Calculated properties

Crystal & Symmetry & Case & experiment & Method & Remark & Result \\
\hline
cubic ordered Zn$_{0.75}$Cd$_{0.25}$Te & P-43m, cubic & - & - & PBE+D3 & doubtful: the pseudopotential, basis or grid may have caused an error & highest Γ-point phonon frequency of the simulation cell 160.0 cm⁻¹ \\
alpha-GeSe & Pnma, orthorhombic & atomically thin sheet, 3L & GeSe (orthorhombic layered, Pnma): ionisation energy 5.48 eV (XPS) & LDA & - & valence band maximum below the vacuum level 4.47 eV \\
triclinic SnSeS & P1, triclinic & - & - & GLLB-SC & - & theoretical E$_g$ (direct) 1.710 eV \\
orthorhombic Hf$_3$WSi$_8$ & Amm2, orthorhombic & Ta dopant on a Hf site (site 2 of 2), 1 of 12 replaced & - & r2SCAN & doubtful: the cells may differ in a second way, such as a distortion that only some of them made, so their differences needn't come from the stated change & DOS within ~0.4 eV of E$_F$ 0.344 states/eV per atom \\
B1 BaO (110) & - & 11.7 Å thick & - & PBEsol & - & surface formation energy 0.75 J/m2 \\
monoclinic HfZrN$_2$O & Cm, monoclinic & - & - & PBEsol & - & mean Hf–neighbor distance (4 nearest neighbors) 2.122 Å; mean Zr–neighbor distance (4 nearest neighbors) 2.138 Å \\
K2ZnS2O6 & R-3m & - & - & PBE & - & electron effective mass m* 0.52 mₑ \\
tetragonal Zr$_2$Si & I4/mcm, tetragonal & - & band gap 0 eV (tetragonal, metallic, no gap) & PBE & - & theoretical E$_g$ 0.00 eV \\